Calculated properties

* WMo [Cmmm]: GGA-PBEsol (remark: without LO-TO splitting) ω_max(Γ) 252 cm⁻¹
* Ba₂CaNb₃O₉ [Cmmm], -2% uniaxial strain along [100]: GGA-PBE N(E) within ~0.4 eV of EF 0.234 states/eV per atom
* Ge₂Sc₂Se₅ [P3̄m1]: LDA volume 22.2 Å³/atom
* InLaLi₂ [Fm3̄m]: PET-OMat-S (machine-learned potential) E_form -0.32 eV per atom
* Hf3Ta2Se8Te2 [P3m1], at 1 GPa: r2SCAN+D3(BJ) N(E) within ~0.4 eV of EF 0.343 states/eV per atom
* S₆SnSr₂Zr [P3̄m1]: MACE-MPA-0 (machine-learned potential) elastic constant C11 47.52 GPa, elastic constant C12 48.81 GPa, elastic constant C13 9.46 GPa, elastic constant C33 89.77 GPa, elastic constant C44 -50.96 GPa
* AuNa₃O [Pm3̄m]: PW91 (remark: doubtful) static relative permittivity 11.8
* bcc cobalt: rSCAN N(E) within ~0.2 eV of EF 0.934 states/eV per atom, average band velocity magnitude at EF 4.956 10⁵ m/s, spin polarization around the Fermi energy -73.60 %, largest single-site spin moment (m_max) 2.097 μB; vs observed: Co (Im-3m): ordered moment = 1.7 μB (film, for Co)
* Rb2S3 [Cmc21], -1% biaxial strain in the (100) plane: GGA-PBE hole effective mass mh* harmonically averaged over directions 3.362 m₀, E_strain 0.465 meV atom⁻¹, average in-plane stress (tensile positive) -0.228 GPa
* Si₄TaTi [F222], -3% biaxial strain in the (001) plane: GGA-PBE N(E) within ~0.2 eV of EF 0.292 states/eV per atom, E_strain 31.73 meV atom⁻¹, average in-plane stress (tensile positive) -12.21 GPa
* Al₂AsSb [P4̄m2]: TPSS volume 26.4 Å³/atom
* K₂O₃PbSn [C2], +2% biaxial strain in the (001) plane: PBE+D3(BJ) average in-plane stress (tensile positive) 0.929 GPa
* CuIn3 [R-3m]: GGA-PBEsol E_form 0.09 eV per atom
* Hf₂S₆Ti, 2D slab: TPSS calculated Eg (direct) 0.650 eV
* Al₁₂Er₄Ni₃Pr [R3̄m]: GGA-PBE E_form -0.34 eV per atom
* Al₂LaO₁₂Y₅ [Cm]: GGA-PBE average electron effective mass 0.51 m₀
* Y6ScAlN8 [P2/m], +1% uniaxial strain along [100]: PET-MAD-S 1.6 (machine-learned potential) E_strain 0.929 meV atom⁻¹, σ_uniaxial (tensile > 0) 2.189 GPa
* ClPPbSb, 2D slab: GGA-PBEsol (remark: doubtful) N(E) within ~0.2 eV of EF 0.312 states/eV per atom
* CdF₂I₂K₂ [P4/mmm]: rev-vdW-DF2 average electron effective mass 0.36 m₀
* HgSTeZn [R3m], at 2 GPa: r²SCAN volume 26.2 Å³/atom
* O₅TaV [Pmn2₁], +1.6% biaxial strain in the (010) plane: GGA-PBE E_strain 6.232 meV atom⁻¹, average in-plane stress (tensile positive) 4.384 GPa
* BrGe₄ISb₂ [Cm]: PET-MAD-S 1.6 (machine-learned potential) softest optical mode frequency at q = 0 (negative if unstable) 44.17 cm⁻¹
* Ag₃Cu₃Sn₂ [Pmm2], -1.5% biaxial strain in the (100) plane: LDA maximum first-shell Cu–neighbour separation r_max 2.968 Å, out-of-plane strain ε⊥ for the (100) orientation 1.764 %
* Mg2CdCu3O6 [P3m1]: GGA-PBE (remark: doubtful) N(E) within ~0.4 eV of EF 0.464 states/eV per atom, spin polarization around the Fermi energy -53.27 %